Compound; Symmetry; System; measured; Method; Remark; Result
ordered Cs0.5K0.5NaTe; P-3m1; -; -; DD-RSH-CAM; -; calculated energy gap 3.41 eV
CaGeO3 perovskite; Pnma; biaxially strained by -1.5% in the (100) plane; "CaGeO3 (Pnma): a = 5.27, b = 7.447, c = 5.261 Å (single crystal, 295 K, single-crystal X-ray diffraction, on the paper's own axes); unstrained CaGeO3 (perovskite, Pnma): density = 5.17 g/cm³"; r2SCAN; -; "unit-cell parameter a 5.344 Å; b lattice parameter 7.337 Å; lattice parameter c 5.182 Å; mass per unit volume 5.254 g/cm3; average nearest-neighbour interatomic distance 1.966 Å; shortest center-to-vertex distance in the Ca coordination polyhedron 2.299 Å"
ordered K0.5Rb0.5ClF; Cmcm; -; -; HSE06; -; "maximum zone-centre vibrational frequency of the computational cell 488.2 1/cm; mixing energy relative to RbClF and KClF in the I4/mmm structure 5.012 meV per atom"
PdNiGe; P4/nmm; +1% uniaxial strain along [001], other dimensions held; -; r2SCAN; -; "average nearest-neighbour interatomic distance 2.404 Å; shortest center-to-vertex distance in the Ni coordination polyhedron 2.366 Å; first-shell Ni bond distance (max.) 2.552 Å"
MgNi2Sb; Fm-3m; -; volume = 13.84 Å³/atom (diffraction); r2SCAN; -; average volume per atom 14.3 Å3/atom
ordered ScSe0.5Te0.5; R-3m; -; -; MACE-MPA-0 (machine-learned potential); without LO-TO splitting; highest-frequency Γ mode without LO–TO splitting 207 1/cm
rocksalt YN; -; applied [001]–[110] shear of +2.4%; -; SG4; without LO-TO splitting; highest-frequency Γ mode without LO–TO splitting 201 1/cm
Zr3CN; R32; -; -; LAK; -; density of states within about 0.2 eV of the Fermi energy 0.715 states/eV per atom
chalcopyrite CuAlS2; I-42d; -; -; r2SCAN; -; "lowest Γ-point phonon frequency excluding acoustic modes (imaginary reported as negative) 83.15 1/cm; isotropic average of the lattice thermal conductivity tensor at 300 K 6.703 W m⁻¹ K⁻¹; in-plane (⊥ c) lattice thermal conductivity at 300 K 6.851 W m⁻¹ K⁻¹; c-axis lattice thermal conductivity at 300 K 6.406 W m⁻¹ K⁻¹; directionally averaged lattice thermal conductivity at 300 K without isotope scattering 6.727 W m⁻¹ K⁻¹"
delafossite AgInO2; R-3m; -; volume = 14.63 Å³/atom (diffraction); r2SCAN; -; average volume per atom 14.8 Å3/atom
MgCdZnS3; Cm; -; -; HSEsol; -; calculated direct band gap 2.988 eV
SrAg2GaGe; I4mm; -; -; SevenNet-0 (machine-learned potential); -; enthalpy of formation -0.36 eV/atom
InGa3Al2P6; P3m1; -; -; PBEsol; -; lowest Γ-point phonon frequency excluding acoustic modes (imaginary reported as negative) 43.44 1/cm
L12 Pt3Cd; -; -; -; LDA; -; "density of states within about 0.2 eV of the Fermi energy 0.883 states/eV per atom; mean carrier speed at the Fermi energy 4.471 10⁵ m/s"
CdAlSbTe; R3m; -; -; PBEsol; doubtful; static dielectric constant 12.8
K2Li2ZrSe4; C222; -; -; PET-OMAD-S (machine-learned potential); -; average volume per atom 27.8 Å3/atom
Ti2V2N3; C2/m; -; -; HSE06; -; calculated energy gap 0.00 eV
ordered Pd2Si0.5Ge0.5; Imma; -; -; MACE-MPA-0 (machine-learned potential); without LO-TO splitting; highest-frequency Γ mode without LO–TO splitting 395 1/cm
Sr2Ge; Fm-3m; -0.5% strain applied along the [111] axis; -; PBEsol on HSE06 bands + spin-orbit coupling; -; "spherically averaged electron mobility μ_n (300 K) 56.78 cm² V⁻¹ s⁻¹; electron mobility along the stress direction at 300 K 56.69 cm² V⁻¹ s⁻¹; μ_n (⊥ stress, avg., 300 K) 56.82 cm² V⁻¹ s⁻¹; p-type carrier mobility at 300 K (orientational average) 12.01 cm² V⁻¹ s⁻¹; μ_p (∥ stress, 300 K) 14.62 cm² V⁻¹ s⁻¹; mean hole mobility transverse to the applied stress at 300 K 10.71 cm² V⁻¹ s⁻¹"
CaRh3SiGe; P-6m2; -; -; AM05; -; enthalpy of formation -0.80 eV/atom
Zr2CrIr; Cmmm; -; -; BLYP; -; magnetization M 0.22 μB/atom
CaCu2Au3; P6/mmm; -; -; PBEsol; -; "basal-plane ρλ 17.97 10⁻¹⁶ Ω m²; ρ × λ parallel to the c axis 8.590 10⁻¹⁶ Ω m²; Poisson's ratio (Voigt–Reuss–Hill average) 0.330; isotropic aggregate V_P 3.899 km s⁻¹; speed of sound (shear waves, polycrystal) 1.966 km s⁻¹; θ_D from elastic constants 250.4 K"
Ag3SO4F; P-43m; -; -; PBEsol; -; "C44 3.16 GPa; Poisson's ratio (Voigt–Reuss–Hill average) 0.477; isotropic aggregate V_P 3.646 km s⁻¹; speed of sound (shear waves, polycrystal) 0.763 km s⁻¹; θ_D from elastic constants 108.9 K"
Cu2SnS3; Cc; at 3 GPa; Cu2SnS3 (Cc) at ambient pressure: volume = 20.06 Å³/atom (293 K, diffraction); LDA; -; average volume per atom 18.6 Å3/atom
beta-Ca3N2; -; -; -; r2SCAN+D4; -; static dielectric constant 15.3
CaGeTeSe; P2/m; -; -; rev-vdW-DF2; doubtful: the cell and its end members may not have kept one structure; mixing energy relative to CaGeTe2 and CaGeSe2 in the R-3m structure 43.43 meV per atom
CrFe4Pd; F-43m; -; -; HSE06; -; "density of states within about 0.2 eV of the Fermi energy 0.257 states/eV per atom; spin polarization near the Fermi level 2.46 %; largest atomic spin magnetic moment 3.866 μB"
Ca2ZrO4; Pbam; -; -; rigid-ion Morse (force field); without LO-TO splitting; highest-frequency Γ mode without LO–TO splitting 767 1/cm
K4OBrI; I4mm; -; -; PBEsol; doubtful; harmonic average of the effective mass of holes over crystal directions 1.508 m_0
LiCuSc2Se4; I-42m; applied [100]–[001] shear of +3.6%; -; r2SCAN; -; calculated energy gap 1.75 eV
BaAl2H2; P-3m1; -; -; PET-OMAD-S (machine-learned potential); -; "VRH shear modulus G 32.85 GPa; E_Hill 77.06 GPa; C11 105.1 GPa; C12 24.66 GPa; C13 22.12 GPa; C33 41.13 GPa"
ordered Mg0.6Hg0.4Te; R3m; -; -; PBEsol; -; average volume per atom 33.8 Å3/atom